Simulation summary

compound  space group  system  functional  remark  result  experiment
Hg2SeTe  C2/m  -  DFT-PBEsol  -  V/N 25 A^3/atom  -
cristobalite-type GeO₂  P4₁2₁2, no. 92  (110) biaxial strain, ε = +1.6%  GLLB-SC  -  computed band gap 6.3 eV  unstrained GeO2 (rutile, P42/mnm): band gap 4.6 eV (single crystal, spectroscopic ellipsometry)
LaYAl2O6  R32  -1.5% biaxial strain in the (0001) plane, other dimensions held  HSE06@PBE  -  computed direct band gap 6.677 eV  -
Al₃PAs₂  Imm2, no. 44  -  DFT-PBE  -  min. optical phonon freq. at Γ (imag. as negative) 96.24 cm^-1  -
RhAl3  Pm-3m  -1% uniaxial strain along [111]  PET-OMat-S (machine-learned potential)  -  energy difference ΔE with respect to the unstrained lattice 0.619 meV per atom; uniaxial stress (tension positive) -1.413 GPa  -
lead tin phosphide (PbSnP₂)  R3m, no. 160  -  HSE06@PBE  -  computed direct band gap 1.223 eV  -
B2 CoAl  Pm-3m  at 15 GPa  DFT-PBE  without LO-TO splitting  highest Γ-point phonon frequency 371 cm^-1  -
SrCuGaP2  I-4m2  -  TPSS  -  enthalpy of formation -0.6 eV per atom  -
La2Ag4MgIn  P4/mmm  -  revPBE  doubtful: it includes the strain energy of another functional's geometry  enthalpy of formation -0.3 eV per atom  -
rock-salt BaSe  Fm-3m, no. 225  uniaxial ε_[111] = +3.6%, ε⊥ = 0  GW (G0W0@PBE)  -  computed direct band gap 3.363 eV  unstrained BaSe (NaCl type, Fm-3m): smallest direct gap 3.66 eV (single crystal, 2 K, direct gap at X point)
hafnium tin sulfide (HfSnS₄)  Pmn2₁, no. 31  at 20 GPa  DFT-PBE  -  V/N 19 A^3/atom  -
ordered In₀.₇₅Ga₀.₂₅Te  I422, no. 97  (001) in-plane biaxial strain of +2.25%, no out-of-plane cell relaxation  MS2  -  computed band gap 0.0 eV  -
rhombohedral NdOF  R-3m, no. 166  -  DFT-PBEsol  -  net magnetization 1.0 μB per atom  -
BaSrGa2As2  Pm  -  DFT-PBEsol  -  theoretical density 5.336 g/cc; mean nearest-neighbour distance 2.806 angstrom; lattice parameter a 5.111 angstrom; b-axis lattice constant 4.268 angstrom; lattice constant c 7.336 angstrom; angle β between the conventional lattice vectors a and c 90.48 degrees  -
TiGeSi  F222, no. 22  uniaxially strained by +1.5% along [001]  PET-OMat-S (machine-learned potential)  -  V/N 15 A^3/atom  -
silver copper antimonide (AgCu₂Sb)  P3m1, no. 156  uniaxially strained by -1.5% along [11-20]  DFT-PBE  -  average DOS within approximately ±0.4 eV of the Fermi level 0.373 states/eV per atom; energy difference ΔE with respect to the unstrained lattice 0.520 meV per atom; uniaxial stress (tension positive) -0.579 GPa  -
potassium bismuth hafnium oxide (KBiHf₂O₆)  Fm-3m, no. 225  -  r2SCAN+SOC  -  electron band mass 0.35 m_0  -
CaPbHfTiO₆  Pm, no. 6  at 6 GPa  LAK  doubtful: the cells may differ in a second way, such as a distortion that only some of them made, so their differences needn't come from the stated change  harmonic average of the effective mass of holes over crystal directions 0.960 m_0  -
zinc-blende TaC  -  -  PET-OMAD-S (machine-learned potential)  -  V/N 14 A^3/atom  TaC (Fm-3m): volume 11.04 Å³/atom (diffraction)
ordered ZnS₀.₅Se₀.₂₅Te₀.₂₅  Pmm2, no. 25  (010) biaxial strain, ε = -2%  Stillinger-Weber (force field)  -  V/N 22 A^3/atom  -
CdSnTe2  P4mm  -  TPSS  doubtful: it includes the strain energy of another functional's geometry  enthalpy of formation -0.1 eV per atom  -
calcium manganese copper oxide (Ca₂Mn₂CuO₅)  Cmmm, no. 65  -  DFT (r2SCAN)  -  largest atomic spin magnetic moment 4.180 Bohr magnetons  -
RbBe₂BO₃F₂  R32, no. 155  lattice fixed to that of CsBe₂BO₃F₂  HSE06@PBE  -  computed band gap 7.2 eV  unstrained RbBe2BO3F2 (R32): optical gap 7.75 eV (UV absorption edge)
D019 Ti3Ga  P63/mmc  -1.5% uniaxial strain along [11-20]  DFT (r2SCAN)  without LO-TO splitting  highest Γ-point phonon frequency 300 cm^-1  -